* Ag₅In (space group P6̄m2): r²SCAN+SOC V/N 18.3 Å³ per atom
* Mg₃Cu₄Al (space group P4/mmm): DFT (PBEsol) V/N 14.4 Å³ per atom
* CdHgTe₂ (space group P4̄m2), at p = 8 GPa: DFT (r2SCAN) V/N 30.7 Å³ per atom
* 3R graphite (C), +1% uniaxial strain parallel to [112̄0]: r²SCAN+rVV10 V/N 8.8 Å³ per atom [measured: unstrained C (R-3m): volume 8.74 Å³/atom (diffraction)]
* TaPt6Sn (space group P4/mmm): DFT (PBEsol) V/N 15.8 Å³ per atom
* SrZnO₂ (space group Pnma), at p = 4 GPa: DFT-LDA V/N 12.2 Å³ per atom [measured: SrZnO2 (Pnma) at ambient pressure: volume 13.90 Å³/atom (diffraction)]
* Hf₂Sn (space group Fmmm): hybrid DFT (HSE06) V/N 21.8 Å³ per atom
* Y3ScO6 (space group R-3): DFT (r2SCAN) V/N 14.1 Å³ per atom
* Al₂PSb (space group Pmc2₁), (001) in-plane biaxial strain of -0.5%: PET-OMat-S+D3(BJ) (machine-learned potential) V/N 24.1 Å³ per atom
* Cd₆MgS₇ (space group R3m): DFT (r2SCAN) V/N 25.0 Å³ per atom
* Ag2ZnSnS4 (space group I-4), at 8 GPa: LC-ωPBE V/N 20.4 Å³ per atom
* Si₃GeTe₄I₄ (space group P1): r²SCAN+D3(BJ) V/N 35.9 Å³ per atom